First-principles data

| Formula | Symmetry | Method | Remark | Result | experimental value |
|---|---|---|---|---|---|
| orthorhombic CdTi2O5 | Cmcm | HSE06 | - | computed direct gap E_g^dir 4.86 eV; bandgap calculated with spin–orbit coupling (SOC) 4.85 eV; crystallographic density D_x 4.10 g/cm3; energy relative to competing phases 64 meV per atom | - |
| orthorhombic AgZnGaSe3 | C2221 | HSE06 | - | computed direct gap E_g^dir 1.58 eV | - |
| triclinic Ni9O10 | P-1 | r²SCAN | - | computed direct gap E_g^dir 0.35 eV | - |
| triclinic SrLaTa2O3N3 | P1 | HSE06 | - | computed direct gap E_g^dir 2.10 eV; bandgap calculated with spin–orbit coupling (SOC) 2.07 eV; crystallographic density D_x 8.56 g/cm3; energy relative to competing phases 46 meV per atom | - |
| cubic magnesia | Pm-3m | HSE06 | - | computed direct gap E_g^dir 5.29 eV | MgO (rock salt, Fm-3m): band gap = 7.7 eV |
| monoclinic GaAlSeS2 | Cc | r²SCAN | - | computed direct gap E_g^dir 2.52 eV | - |
| tetragonal AgMg2GaTe4 | I-4 | HSE06 | - | computed direct gap E_g^dir 1.93 eV; crystallographic density D_x 4.73 g/cm3; energy relative to competing phases 18 meV per atom | - |
| hexagonal SrTa4O11 | P6322 | HSE06 | - | computed direct gap E_g^dir 5.21 eV; bandgap calculated with spin–orbit coupling (SOC) 4.88 eV | - |
| rhombohedral Pb2SeS | R-3m | HSE06 | - | computed direct gap E_g^dir 0.82 eV | PbS0.5Se0.5 (alloy, Fm-3m): band gap = 0.33 eV (300 K) |
| tetragonal Ga4SnSb2Se | I-4 | HSE06 | - | computed direct gap E_g^dir 0.44 eV | - |
| Ba3OsO7 | P4/mbm | r²SCAN | - | computed direct gap E_g^dir 0.55 eV; bandgap calculated with spin–orbit coupling (SOC) 0.38 eV | - |
| tetragonal strontium peroxide | I4/mmm | r2SCANh | - | computed direct gap E_g^dir 4.33 eV; bandgap calculated with spin–orbit coupling (SOC) 4.32 eV; crystallographic density D_x 4.79 g/cm3; energy relative to competing phases 7 meV per atom | density = 4.78 g/cm³ |
| orthorhombic Rb3NaTe2 | Ibam | HSE06 | - | computed direct gap E_g^dir 2.56 eV; crystallographic density D_x 3.30 g/cm3; energy relative to competing phases 41 meV per atom | - |
| monoclinic GeMo2O8 | P2/c | HSE06 | - | computed direct gap E_g^dir 4.04 eV; crystallographic density D_x 5.32 g/cm3; energy relative to competing phases 110 meV per atom | - |
| cubic Bi3ScO6 | Ia-3 | HSE06 | - | computed direct gap E_g^dir 3.29 eV | - |
| tetragonal praseodymium(III) arsenate | I41/amd | HSE06 | 4f levels left out | computed direct gap E_g^dir 6.07 eV; bandgap calculated with spin–orbit coupling (SOC) 6.06 eV | - |
| monoclinic Na3Mg2SbS6 | C2/m | HSE06 | - | computed direct gap E_g^dir 2.20 eV; crystallographic density D_x 2.98 g/cm3; energy relative to competing phases -2 meV per atom | - |
| tetragonal Ag2CdGeTe4 | I-4 | HSE06 | - | computed direct gap E_g^dir 0.84 eV; bandgap calculated with spin–orbit coupling (SOC) 0.60 eV; crystallographic density D_x 5.82 g/cm3; energy relative to competing phases -9 meV per atom | - |
| spinel magnesium thiochromite | - | HSE06 | - | computed direct gap E_g^dir 2.87 eV | - |
| hexagonal ErHPo | P-6m2 | HSE06 | 4f levels left out | computed direct gap E_g^dir 2.20 eV | - |
| orthorhombic SrYCuS3 | Pnma | HSE06 | - | computed direct gap E_g^dir 2.23 eV | - |
| rhombohedral MgZr(BO3)2 | R-3 | HSE06 | - | computed direct gap E_g^dir 6.22 eV; crystallographic density D_x 3.91 g/cm3; energy relative to competing phases 28 meV per atom | - |
| rhombohedral Ba3ZnO4 | R-3c | HSE06 | - | computed direct gap E_g^dir 3.50 eV | - |
| tetragonal AgZn2InPo4 | I-42m | HSE06 | - | computed direct gap E_g^dir 0.08 eV; bandgap calculated with spin–orbit coupling (SOC) 0.00 eV | - |